tetragonal Ru4CsSi2As2 (space group P4/mmm), (001) facet
functional: DFT (r2SCAN)
WF: 1.33 eV

rhombohedral SnCd3SF6 (space group R3m)
functional: DD-r²SCANH with spin-orbit coupling
DD-r²SCANH direct–fundamental gap difference E_g,dir − E_g: 0.00 eV

orthorhombic ZrHf2LuN5 (space group Cmc2_1), (130) facet
functional: DFT (r2SCAN)
surface energy per unit area: 1.66 J m⁻²

rhombohedral ordered K0.25Na0.75Mg0.875Zn0.125H3 (space group R-3)
functional: DFT (r2SCAN)
average volume per atom: 11.3 Å³ per atom

hexagonal Au3Cu2Ba (space group P6/mmm)
functional: DFT (r2SCAN)
theoretical density: 11.83 g cm⁻³
E_hull (compound itself excluded from the hull): 75 meV/atom
cohesive energy per atom: 3.71 eV atom⁻¹
density of states at the Fermi level: 0.44 per eV per atom

Ge2SeS (space group Pmc21)
functional: hybrid DFT (HSE06)
formation energy: -0.22 eV atom⁻¹

HfNi6InGa6 (space group R-3m)
functional: r²SCAN+rVV10
incompressibility: 146 GPa

cubic AgTeS (space group P2_13)
functional: r²SCAN+rVV10
magnetic moment: 0.00 Bohr magnetons per atom

rhombohedral SnB2O4 (space group R-3)
functional: DFT (r2SCAN)
shear modulus G: 18 GPa
Young's modulus: 37 GPa

CrB-type yttrium monosilicide
functional: r²SCAN+rVV10
formation energy: -0.93 eV atom⁻¹
lab value: formation enthalpy -135 kJ/mol (298 K)

SrAg4Bi3MnCr15O56 (space group P1)
functional: DFT (r2SCAN)
formation energy: -1.62 eV atom⁻¹

rhombohedral Zr8Ni3N8S8 (space group R-3m)
functional: DFT (r2SCAN)
calculated E_g: 0.00 eV

tetragonal Ta2Te (space group P4/nmm)
functional: DFT (PBEsol)
shear modulus G: 27 GPa
Young's modulus: 70 GPa

cubic Ni4MgY (space group F-43m)
functional: DFT (r2SCAN)
formation energy: -0.34 eV atom⁻¹

BaLaPd4GeSi3 (space group P21/m)
functional: DFT (PBEsol)
magnetic moment: 0.00 Bohr magnetons per atom

rhombohedral cadmium sulfide (space group R-3)
functional: r²SCAN+rVV10
average volume per atom: 28.6 Å³ per atom
lab value: CdS (F-43m): volume 24.81 Å³/atom (diffraction)

monoclinic NbTlO4 (space group P2/c)
functional: PBE0
magnetic moment: 0.00 Bohr magnetons per atom

tetragonal Mo2CuLuO8 (space group I-4)
functional: DFT (r2SCAN)
magnetic moment: 0.00 Bohr magnetons per atom

tetragonal Al2ZrMg (space group P4/mmm), (212) facet
functional: DFT (r2SCAN)
WF: 3.93 eV

LiIrPd3CdZn2 (space group Cmme)
functional: DFT (r2SCAN)
theoretical density: 11.03 g cm⁻³
E_hull (compound itself excluded from the hull): 99 meV/atom
cohesive energy per atom: 3.52 eV atom⁻¹
density of states at the Fermi level: 0.21 per eV per atom

triclinic Mo3Ca2O8 (space group P-1)
functional: r²SCAN+U+rVV10
incompressibility: 128 GPa

rhombohedral Ga4Zr10Sc2C7Br (space group R-3m)
functional: DFT (r2SCAN)
formation energy: -0.93 eV atom⁻¹

orthorhombic calcium metatantalate (space group Pbcn), (010) facet, against: InP
functional: DFT (r2SCAN)
remark: about 0.6 eV less on a face of like energy
depth of the valence band maximum below the vacuum level in semilocal DFT: 8.03 eV
E_vac − E_CBM (semilocal DFT): 3.14 eV

Au2ThBr4Cl2 (space group P42/mnm)
functional: r²SCAN+rVV10
formation energy: -1.10 eV atom⁻¹